Calculated properties

formula  space group  theory  result  experiment
O4SSn  Pnma, orthorhombic  r²SCAN  volume 14.8 Å³/atom  volume 13.87 Å³/atom (diffraction)
Au2B4TaTi2  P-3m1, trigonal  r²SCAN  net moment 0.00 μB/atom  -
Ag23Br8CuS8  Cm, monoclinic  r2SCANh  volume 22.1 Å³/atom  -
Be3OSi  C2/c, monoclinic  r2SCAN+rVV10  computed band gap 0.00 eV  -